| compound | space group | system | functional | remark | result | observed |
|---|---|---|---|---|---|---|
| Ti2W3Mo5Re4 | P4/mmm, No. 123 | - | PBEsol | - | magnetic moment 0.00 Bohr magnetons per atom | - |
| Be3Sc2Th3O12 | Ia-3d, No. 230 | - | r²SCAN | - | heat of formation -3.58 eV per atom | - |
| LiY3O3N | Pm-3m, No. 221 | - | r²SCAN | - | ρ 5.28 g/cm3; decomposition energy (negative if stable) 72 meV per atom; cohesive energy 6.25 eV per atom; electronic density of states at the Fermi level N(EF) 0.15 per eV per atom | - |
| NaAgAl2O4 | P2_1, No. 4 | - | r²SCAN+rVV10 | - | energy separation to the next conduction band at the CBM 3.94 eV; closest approach in energy of the top valence band to the next lower band around the VBM 0.00 eV; mh* along the lightest direction 3.04 m₀; largest principal effective mass of holes 9.68 m₀; splitting between the spin-up and spin-down valence band maxima 0.00 eV; vertical energy spacing from the valence band edge to the next band below 0.14 eV | - |
| Li2CaAs | R3m, No. 160 | - | r²SCAN | - | volume per atom 21.2 Å³/atom | - |
| Cs2VO3 | Cmcm, No. 63 | - | r²SCAN+U | - | bulk modulus B 35 GPa | - |
| K3Ba2N | P-3m1, No. 164 | - | r²SCAN | - | volume per atom 50.2 Å³/atom | - |
| LaCo2Ga | Pmma, No. 51 | - | r²SCAN | - | volume per atom 18.3 Å³/atom | - |
| MgSeO4 | Imma, No. 74 | - | HSE06 | - | calculated minimum direct band gap 5.24 eV; ρ 3.85 g/cm3; decomposition energy (negative if stable) 38 meV per atom | - |
| Lu2WO6 | P2/c | (100) surface | r²SCAN | - | surface energy per unit area 1.26 J m⁻² | - |
| SrCaPt2Cd | Pnma, No. 62 | - | r²SCAN | - | volume per atom 23.7 Å³/atom | - |
| Ag2CdGeTe4 | I-4 | temperature: 300 | r²SCAN | - | LTC in the direction of easiest heat flow at 300 K from the phonon Boltzmann equation at the r2SCAN level 1.12 W m⁻¹ K⁻¹; average lattice thermal conductivity κL at 300 K without isotope scattering (Boltzmann transport equation, r2SCAN) 1.12 W m⁻¹ K⁻¹; relative weight of four-phonon processes in the scattering of heat-conducting phonons at 300 K (r2SCAN Boltzmann transport) 26.5 %; MFP below which phonons contribute 50% of κ_lat at 300 K (r²SCAN, BTE) 60.6 nm; lattice thermal conductivity κa at 300 K from r2SCAN BTE calculations 1.10 W m⁻¹ K⁻¹; lattice thermal cond. κ_latt ∥ b (T = 300 K, r2SCAN, Boltzmann eq.) 1.10 W m⁻¹ K⁻¹ | - |
| LaOsGe3 | I4mm, No. 107 | (105) face | r²SCAN+rVV10 | - | surface energy per unit area 1.56 J m⁻² | - |
| zinc-blende InSb | F-43m | - | r²SCAN+rVV10 | - | volume per atom 34.8 Å³/atom | volume 33.98 Å³/atom (diffraction) |
| delafossite YCuO2 | R-3m, No. 166 | (01-12) face | r²SCAN | - | E_vac − E_VBM 4.57 eV | - |
| Cu3Ge | Fm-3m, No. 225 | - | r²SCAN | - | magnetic moment 0.00 Bohr magnetons per atom | - |
| BiAsO3 | Pna2_1, No. 33 | - | r²SCAN+D4 | - | ρ 7.19 g/cm3 | - |
| ordered W0.875Mo0.125Se2 | P-6m2, No. 187 | (0001) face | r²SCAN+rVV10 | - | surface energy per unit area 0.19 J m⁻² | - |
| SiTe2 | P2_1/c, No. 14 | temperature: 300 | r²SCAN+rVV10 | - | LTC in the direction of easiest heat flow at 300 K from the phonon Boltzmann equation at the r2SCAN level 1.98 W m⁻¹ K⁻¹; average lattice thermal conductivity κL at 300 K without isotope scattering (Boltzmann transport equation, r2SCAN) 1.40 W m⁻¹ K⁻¹; relative weight of four-phonon processes in the scattering of heat-conducting phonons at 300 K (r2SCAN Boltzmann transport) 11.0 %; MFP below which phonons contribute 50% of κ_lat at 300 K (r²SCAN, BTE) 17.3 nm; lattice thermal conductivity κa at 300 K from r2SCAN BTE calculations 0.63 W m⁻¹ K⁻¹; lattice thermal cond. κ_latt ∥ b (T = 300 K, r2SCAN, Boltzmann eq.) 1.50 W m⁻¹ K⁻¹ | - |
| Zn2PbN | P63/mmc | - | G₀W₀@r²SCAN | - | G0W0 electron lifetime at 2 eV 11.1 fs; electron IMFP at 2 eV (G0W0) 12.0 nm; electron IMFP at 5 eV (G0W0) 2.0 nm; τh at 2 eV (G₀W₀) 6.6 fs; hot-hole inelastic mean free path λh at 2 eV from one-shot GW 4.0 nm | - |
| CaGa2Ge2As2 | R-3m, No. 166 | - | DD-RSH-CAM with spin-orbit coupling | - | calculated difference between the lowest direct and fundamental band gaps (E_dir − Eg) in DD-RSH-CAM 0.15 eV | - |
| MgFeF4 | Cmmm | temperature: 300 | r²SCAN+U | without scattering by spins | largest principal value of the r2SCAN+U BTE lattice thermal conductivity tensor at 300 K 11.96 W m⁻¹ K⁻¹; average κL at 300 K without isotope scattering (r2SCAN+U, phonon BTE) 9.76 W m⁻¹ K⁻¹; lattice thermal conductivity along the a axis at 300 K from the Boltzmann transport equation with r2SCAN+U 8.18 W m⁻¹ K⁻¹; κ_lat,b (300 K, BTE, r²SCAN+U) 9.04 W m⁻¹ K⁻¹; κL along c at 300 K (r2SCAN+U, phonon BTE) 11.96 W m⁻¹ K⁻¹ | - |
| Mg2OS | Pmmn | - | HSE06 | - | phonon thermal conductivity along a at 300 K from the BTE with HSE06 force constants 7.52 W m⁻¹ K⁻¹; bb component of the lattice thermal conductivity tensor at 300 K (BTE with HSE06 force constants) 11.13 W m⁻¹ K⁻¹; component of the lattice thermal conductivity tensor along c at 300 K (DFT-HSE06, BTE) 5.87 W m⁻¹ K⁻¹; phonon mean free path at which the normalized cumulative κL reaches 0.5 (BTE with HSE06, T = 300 K) 10.1 nm; average isotopically pure lattice thermal conductivity at 300 K (BTE, HSE06) 8.39 W m⁻¹ K⁻¹; relative weight of the four-phonon channel in the scattering of phonons that carry heat, from HSE06-based Boltzmann transport at 300 K 13.6 % | - |
| Mg3BiSb5 | I2_12_12_1, No. 24 | - | r²SCAN+rVV10 | - | volume per atom 31.0 Å³/atom | - |